Relaxed structures from a DFT study of interstitial Ag in GaN (P63mc)

They can include metastable forms and reference structures, such as a clean host or a free molecule. Learned potentials proposed many of the starting structures, and made any amorphous part.

A periodic cell (AgGa36N36, charge +3), relaxed in HSE06:
73
Lattice="9.5516 0 0 4.7758 8.2719 0 0 0 10.3689" pbc="T T T"
Ga 6.379 1.839 0
Ag 9.593 0.635 0.929
N 3.188 1.829 1.944
N 4.775 4.58 1.935
N 7.95 4.599 1.935
N 11.139 4.583 1.931
N 9.551 7.349 1.936
N 6.352 7.369 1.941
N 6.382 1.831 1.956
N 12.728 7.357 1.962
Ga 4.785 0.91 2.578
N 9.539 1.856 2.555
Ga 3.191 3.673 2.573
Ga 6.36 3.67 2.582
Ga 9.549 3.77 2.62
Ga 4.762 6.385 2.607
Ga 7.981 6.435 2.578
Ga 11.124 6.418 2.581
Ga 1.756 0.914 2.789
Ga 7.807 0.884 2.808
N 4.777 0.905 4.523
N 3.195 3.662 4.516
N 6.356 3.659 4.526
N 4.773 6.413 4.537
N 7.963 6.43 4.514
N 11.138 6.421 4.518
N 9.548 3.668 4.598
N 1.615 0.895 4.688
N 7.92 0.884 4.712
Ga 7.919 4.602 5.143
Ga 11.189 4.599 5.144
Ga 9.54 1.824 5.203
Ga 3.244 1.859 5.196
Ga 6.317 1.85 5.213
Ga 4.777 4.579 5.179
Ga 6.368 7.282 5.184
Ga 9.554 7.346 5.17
Ga 12.728 7.282 5.201
N 3.229 1.84 7.121
N 6.337 1.84 7.149
N 4.774 4.571 7.13
N 7.915 4.603 7.08
N 11.188 4.605 7.079
N 6.369 7.284 7.116
N 9.556 7.341 7.122
N 12.74 7.293 7.138
N 9.558 1.841 7.262
Ga 1.71 0.83 7.625
Ga 7.87 0.841 7.644
Ga 9.553 3.84 7.607
Ga 7.978 6.416 7.745
Ga 4.783 0.895 7.793
Ga 3.194 3.665 7.772
Ga 6.359 3.669 7.778
Ga 4.779 6.392 7.768
Ga 11.135 6.417 7.757
Ga 9.59 1.955 9.338
N 1.658 0.87 9.605
N 9.56 3.78 9.602
N 4.794 0.908 9.74
N 7.945 0.9 9.673
N 3.183 3.656 9.723
N 6.382 3.664 9.726
N 4.784 6.413 9.726
N 8.008 6.394 9.695
N 11.124 6.401 9.707
Ga 7.967 4.57 10.348
Ga 6.447 7.252 10.279
Ga 12.679 7.26 10.315
Ga 3.199 1.827 10.354
Ga 4.782 4.566 10.359
Ga 11.154 4.574 10.35
Ga 9.563 7.346 10.361

A periodic cell (AgGa36N36, charge +3, net moment 2 μB), relaxed in HSE06 with forces of up to 0.19 eV/Å left:
73
Lattice="9.5516 0 0 4.7758 8.2719 0 0 0 10.3689" pbc="T T T"
Ga 3.2 1.84 0.02
Ga 6.367 1.835 0.019
Ga 4.781 4.543 0.001
Ga 7.966 4.563 0
Ag 9.565 0.546 0.848
N 4.777 4.578 1.94
N 7.962 4.596 1.946
N 11.145 4.599 1.941
N 6.36 7.368 1.94
N 9.556 7.353 1.937
N 12.752 7.377 1.938
N 3.184 1.833 1.956
N 6.372 1.835 1.958
N 9.556 1.875 2.496
Ga 4.779 0.913 2.584
Ga 3.187 3.676 2.587
Ga 6.366 3.677 2.591
Ga 4.778 6.382 2.611
Ga 7.985 6.429 2.58
Ga 11.13 6.432 2.578
Ga 9.557 3.774 2.66
Ga 1.734 0.912 2.781
Ga 7.827 0.917 2.779
N 4.784 0.916 4.529
N 3.195 3.666 4.527
N 6.369 3.668 4.532
N 4.784 6.414 4.54
N 7.968 6.442 4.516
N 11.153 6.442 4.513
N 9.558 3.711 4.62
N 1.622 0.902 4.686
N 7.945 0.906 4.686
Ga 3.238 1.857 5.203
Ga 6.327 1.859 5.204
Ga 9.561 1.863 5.178
Ga 4.78 4.574 5.179
Ga 7.928 4.614 5.154
Ga 11.188 4.615 5.153
Ga 6.375 7.297 5.184
Ga 12.744 7.298 5.183
Ga 9.561 7.356 5.165
N 3.21 1.829 7.149
N 4.774 4.555 7.131
N 7.907 4.612 7.09
N 11.196 4.61 7.089
N 6.364 7.285 7.127
N 9.554 7.342 7.119
N 12.744 7.287 7.126
N 6.336 1.833 7.15
N 9.548 1.851 7.262
Ga 1.675 0.828 7.604
Ga 7.873 0.833 7.609
Ga 9.551 3.863 7.601
Ga 7.977 6.418 7.75
Ga 11.132 6.417 7.749
Ga 4.775 0.892 7.792
Ga 3.189 3.664 7.781
Ga 6.36 3.667 7.783
Ga 4.777 6.374 7.76
Ga 9.552 1.984 9.321
N 9.554 3.789 9.601
N 1.626 0.869 9.654
N 4.78 0.901 9.741
N 7.933 0.863 9.655
N 3.178 3.65 9.731
N 6.385 3.649 9.733
N 4.785 6.384 9.716
N 8.015 6.381 9.697
N 11.106 6.383 9.698
Ga 6.452 7.196 10.295
Ga 12.668 7.204 10.294
Ga 11.149 4.562 10.365
Ga 9.56 7.337 10.367

A periodic cell (AgGa36N36, charge +2, net moment 1 μB), relaxed in DD-RSH-CAM:
73
Lattice="9.5516 0 0 4.7758 8.2719 0 0 0 10.3689" pbc="T T T"
Ag 9.565 0.622 0.916
N 3.178 1.824 1.948
N 6.377 1.827 1.949
N 4.777 4.575 1.936
N 7.966 4.582 1.94
N 11.139 4.581 1.938
N 9.554 7.341 1.935
N 12.735 7.354 1.95
N 6.374 7.351 1.951
Ga 4.779 0.904 2.568
N 9.549 1.877 2.582
Ga 3.188 3.668 2.576
Ga 6.366 3.67 2.579
Ga 4.777 6.389 2.595
Ga 7.975 6.423 2.573
Ga 11.136 6.423 2.572
Ga 9.553 3.779 2.674
Ga 1.738 0.89 2.786
Ga 7.819 0.891 2.786
N 4.782 0.908 4.517
N 3.195 3.668 4.521
N 6.368 3.668 4.524
N 4.782 6.415 4.533
N 7.971 6.431 4.515
N 11.146 6.43 4.514
N 9.556 3.704 4.635
N 1.624 0.899 4.694
N 7.938 0.9 4.696
Ga 9.555 1.85 5.199
Ga 3.241 1.856 5.198
Ga 6.322 1.856 5.199
Ga 4.781 4.579 5.176
Ga 7.928 4.611 5.162
Ga 11.186 4.61 5.162
Ga 6.377 7.291 5.182
Ga 9.558 7.348 5.166
Ga 12.738 7.293 5.183
N 3.225 1.842 7.126
N 6.329 1.843 7.129
N 4.777 4.571 7.127
N 7.911 4.609 7.097
N 11.193 4.608 7.097
N 6.368 7.289 7.116
N 9.554 7.345 7.121
N 12.739 7.29 7.117
N 9.553 1.844 7.261
Ga 1.699 0.837 7.629
Ga 7.858 0.839 7.632
Ga 9.552 3.838 7.609
Ga 4.778 0.9 7.794
Ga 3.196 3.666 7.779
Ga 6.357 3.667 7.78
Ga 4.777 6.394 7.765
Ga 7.973 6.421 7.755
Ga 11.136 6.421 7.757
Ga 9.561 1.936 9.347
N 1.65 0.875 9.61
N 7.922 0.879 9.618
N 9.558 3.768 9.604
N 4.785 0.906 9.742
N 3.184 3.654 9.73
N 6.381 3.656 9.73
N 4.784 6.403 9.719
N 8.002 6.392 9.701
N 11.118 6.393 9.704
Ga 6.438 7.256 10.295
Ga 12.68 7.259 10.299
Ga 3.186 1.821 10.356
Ga 6.381 1.822 10.357
Ga 4.781 4.562 10.36
Ga 7.967 4.566 10.356
Ga 11.149 4.567 10.356
Ga 9.559 7.341 10.359

A periodic cell (AgGa36N36, charge +1), relaxed in DD-RSH-CAM with forces of up to 0.20 eV/Å left:
73
Lattice="9.5516 0 0 4.7758 8.2719 0 0 0 10.3689" pbc="T T T"
Ga 4.782 4.565 -0.001
Ag 9.563 0.819 0.925
N 4.777 4.573 1.942
N 7.975 4.568 1.941
N 11.132 4.566 1.937
N 9.554 7.331 1.941
N 3.179 1.811 1.951
N 6.375 1.814 1.95
N 6.38 7.347 1.958
N 12.73 7.348 1.953
Ga 4.778 0.897 2.57
Ga 3.183 3.658 2.571
Ga 6.372 3.659 2.573
Ga 4.779 6.403 2.586
Ga 7.971 6.408 2.57
Ga 11.139 6.408 2.568
N 9.552 1.837 2.73
Ga 9.554 3.712 2.672
Ga 1.714 0.886 2.797
Ga 7.843 0.888 2.792
N 4.782 0.903 4.52
N 3.197 3.664 4.521
N 6.369 3.664 4.523
N 4.782 6.413 4.532
N 7.97 6.427 4.515
N 11.146 6.427 4.513
N 1.673 0.871 4.724
N 7.892 0.871 4.719
N 9.559 3.751 4.656
Ga 9.557 1.841 4.981
Ga 3.248 1.851 5.205
Ga 6.316 1.85 5.204
Ga 4.782 4.578 5.172
Ga 7.929 4.613 5.165
Ga 11.187 4.613 5.165
Ga 6.382 7.284 5.19
Ga 9.558 7.341 5.165
Ga 12.733 7.285 5.189
N 3.232 1.845 7.135
N 6.321 1.845 7.134
N 4.777 4.572 7.128
N 7.901 4.617 7.101
N 11.204 4.615 7.101
N 6.367 7.28 7.124
N 9.554 7.34 7.127
N 12.74 7.281 7.123
N 9.552 1.846 7.234
Ga 1.686 0.843 7.596
Ga 7.868 0.844 7.599
Ga 9.552 3.827 7.561
Ga 4.777 0.897 7.803
Ga 3.198 3.667 7.784
Ga 6.357 3.667 7.783
Ga 4.778 6.393 7.776
Ga 7.968 6.422 7.774
Ga 11.139 6.421 7.774
Ga 9.557 1.948 9.293
N 1.649 0.875 9.588
N 7.917 0.879 9.589
N 9.557 3.786 9.569
N 4.783 0.905 9.748
N 3.185 3.654 9.734
N 6.38 3.655 9.733
N 4.783 6.403 9.727
N 7.987 6.404 9.718
N 11.132 6.404 9.719
Ga 6.413 7.289 10.321
Ga 12.705 7.291 10.319
Ga 3.175 1.816 10.359
Ga 6.388 1.817 10.358
Ga 7.973 4.567 10.356
Ga 11.143 4.567 10.354
Ga 9.559 7.339 10.366

A periodic cell (AgGa36N36, net moment 1 μB), relaxed in DD-RSH-CAM with forces of up to 0.25 eV/Å left:
73
Lattice="9.5516 0 0 4.7758 8.2719 0 0 0 10.3689" pbc="T T T"
Ag 9.564 0.819 0.938
N 6.376 1.814 1.95
N 4.779 4.572 1.94
N 7.978 4.566 1.94
N 11.132 4.566 1.937
N 9.555 7.331 1.941
N 3.182 1.813 1.951
N 6.383 7.343 1.962
N 12.729 7.344 1.957
Ga 4.779 0.896 2.569
Ga 3.184 3.658 2.571
Ga 6.374 3.659 2.572
Ga 4.779 6.4 2.587
Ga 7.974 6.405 2.574
Ga 11.137 6.405 2.572
Ga 9.555 3.712 2.682
Ga 1.714 0.886 2.799
Ga 7.846 0.887 2.793
N 9.554 1.84 2.757
N 4.782 0.9 4.518
N 3.196 3.665 4.52
N 6.367 3.665 4.522
N 4.781 6.413 4.533
N 7.97 6.427 4.518
N 11.145 6.427 4.518
N 1.674 0.87 4.727
N 7.89 0.869 4.722
N 9.558 3.758 4.668
Ga 9.557 1.842 4.992
Ga 6.315 1.85 5.199
Ga 3.249 1.851 5.2
Ga 4.782 4.578 5.173
Ga 7.926 4.614 5.166
Ga 11.19 4.614 5.167
Ga 6.382 7.283 5.189
Ga 9.558 7.341 5.167
Ga 12.733 7.285 5.189
N 3.237 1.849 7.126
N 6.317 1.849 7.126
N 4.778 4.572 7.127
N 7.903 4.617 7.1
N 11.203 4.615 7.101
N 6.368 7.28 7.119
N 9.554 7.34 7.131
N 12.74 7.28 7.12
N 9.552 1.844 7.217
Ga 1.688 0.846 7.586
Ga 7.867 0.847 7.589
Ga 9.552 3.818 7.56
Ga 4.778 0.9 7.804
Ga 3.198 3.666 7.784
Ga 6.359 3.666 7.783
Ga 4.778 6.394 7.775
Ga 7.965 6.421 7.78
Ga 11.143 6.42 7.78
Ga 9.558 1.942 9.305
N 1.663 0.878 9.569
N 7.901 0.88 9.573
N 9.556 3.789 9.559
N 4.78 0.902 9.748
N 3.183 3.655 9.732
N 6.379 3.656 9.732
N 4.781 6.396 9.722
N 7.982 6.404 9.722
N 11.132 6.404 9.723
Ga 6.406 7.3 10.318
Ga 12.709 7.301 10.317
Ga 3.174 1.815 10.356
Ga 6.387 1.815 10.355
Ga 4.781 4.564 10.366
Ga 7.975 4.566 10.354
Ga 11.139 4.566 10.353
Ga 9.558 7.338 10.366

A periodic cell (AgGa36N36, charge +3), relaxed in DD-RSH-CAM with forces of up to 0.14 eV/Å left:
73
Lattice="9.5516 0 0 4.7758 8.2719 0 0 0 10.3689" pbc="T T T"
Ag 9.585 0.627 0.943
N 3.185 1.83 1.945
N 4.775 4.581 1.935
N 7.949 4.6 1.933
N 11.144 4.586 1.929
N 6.352 7.372 1.942
N 9.551 7.35 1.936
N 6.382 1.832 1.954
N 12.733 7.363 1.96
Ga 4.784 0.912 2.573
N 9.544 1.861 2.575
Ga 3.192 3.673 2.572
Ga 6.359 3.672 2.58
Ga 9.551 3.788 2.614
Ga 4.765 6.385 2.607
Ga 7.981 6.435 2.576
Ga 11.125 6.423 2.578
Ga 1.768 0.905 2.796
Ga 7.797 0.883 2.811
N 4.778 0.904 4.521
N 3.197 3.66 4.516
N 6.357 3.659 4.524
N 4.775 6.413 4.538
N 7.965 6.428 4.514
N 11.139 6.42 4.517
N 9.549 3.656 4.593
N 1.617 0.893 4.694
N 7.923 0.884 4.713
Ga 7.916 4.599 5.141
Ga 11.192 4.596 5.142
Ga 9.542 1.815 5.217
Ga 3.246 1.858 5.2
Ga 6.315 1.851 5.211
Ga 4.778 4.578 5.179
Ga 6.369 7.278 5.188
Ga 9.554 7.346 5.169
Ga 12.729 7.279 5.201
N 3.229 1.841 7.124
N 6.335 1.841 7.145
N 4.775 4.572 7.131
N 7.918 4.603 7.078
N 11.186 4.603 7.077
N 6.369 7.285 7.12
N 9.556 7.342 7.122
N 12.738 7.292 7.136
N 9.556 1.839 7.268
Ga 1.712 0.831 7.629
Ga 7.864 0.84 7.643
Ga 9.552 3.837 7.609
Ga 7.979 6.415 7.745
Ga 4.783 0.896 7.793
Ga 3.194 3.666 7.772
Ga 6.359 3.669 7.775
Ga 4.778 6.393 7.769
Ga 11.134 6.416 7.754
Ga 9.583 1.947 9.337
N 1.653 0.877 9.611
N 9.559 3.774 9.602
N 4.792 0.909 9.742
N 7.945 0.899 9.668
N 3.184 3.659 9.723
N 6.382 3.665 9.725
N 4.784 6.418 9.729
N 8.007 6.395 9.695
N 11.123 6.401 9.706
Ga 7.967 4.57 10.342
Ga 11.152 4.572 10.344
Ga 6.447 7.258 10.276
Ga 12.676 7.263 10.308
Ga 3.197 1.828 10.35
Ga 6.379 1.838 10.363
Ga 4.783 4.568 10.357
Ga 9.561 7.346 10.358

A periodic cell (AgGa36N36, charge +3, net moment 2 μB), relaxed in DD-RSH-CAM with forces of up to 0.20 eV/Å left:
73
Lattice="9.5516 0 0 4.7758 8.2719 0 0 0 10.3689" pbc="T T T"
Ga 3.2 1.84 0.02
Ga 6.366 1.836 0.018
Ga 4.782 4.543 0
Ga 7.967 4.561 -0.001
Ag 9.562 0.532 0.848
N 4.778 4.58 1.94
N 7.963 4.597 1.948
N 11.144 4.599 1.942
N 6.359 7.371 1.939
N 9.556 7.353 1.938
N 12.753 7.378 1.937
N 3.184 1.835 1.958
N 6.372 1.836 1.959
N 9.554 1.877 2.508
Ga 4.779 0.914 2.582
Ga 3.188 3.678 2.587
Ga 6.366 3.678 2.59
Ga 4.778 6.383 2.61
Ga 7.984 6.431 2.579
Ga 11.13 6.433 2.577
Ga 9.556 3.78 2.666
Ga 1.734 0.912 2.779
Ga 7.826 0.916 2.779
N 4.783 0.916 4.527
N 3.195 3.668 4.528
N 6.37 3.669 4.532
N 4.784 6.415 4.541
N 7.968 6.443 4.516
N 11.152 6.443 4.513
N 9.558 3.712 4.626
N 1.621 0.905 4.686
N 7.945 0.908 4.689
Ga 3.239 1.858 5.201
Ga 6.325 1.86 5.202
Ga 9.559 1.864 5.183
Ga 4.78 4.574 5.178
Ga 7.927 4.615 5.156
Ga 11.189 4.616 5.154
Ga 6.374 7.298 5.183
Ga 12.743 7.298 5.182
Ga 9.56 7.357 5.164
N 3.211 1.829 7.147
N 6.337 1.833 7.149
N 4.775 4.555 7.132
N 7.908 4.612 7.092
N 11.195 4.61 7.091
N 6.364 7.284 7.126
N 9.554 7.342 7.119
N 12.744 7.286 7.125
N 9.549 1.851 7.27
Ga 1.676 0.829 7.596
Ga 7.874 0.833 7.599
Ga 9.552 3.862 7.604
Ga 7.977 6.418 7.749
Ga 11.132 6.417 7.749
Ga 4.776 0.893 7.79
Ga 3.19 3.663 7.781
Ga 6.362 3.666 7.782
Ga 4.777 6.373 7.758
Ga 9.554 1.978 9.322
N 9.555 3.784 9.602
N 1.628 0.865 9.65
N 4.781 0.901 9.741
N 7.935 0.861 9.653
N 3.178 3.65 9.732
N 6.386 3.649 9.734
N 4.785 6.384 9.715
N 8.016 6.38 9.698
N 11.104 6.381 9.699
Ga 6.453 7.196 10.292
Ga 12.667 7.201 10.291
Ga 11.147 4.56 10.365
Ga 9.559 7.337 10.366
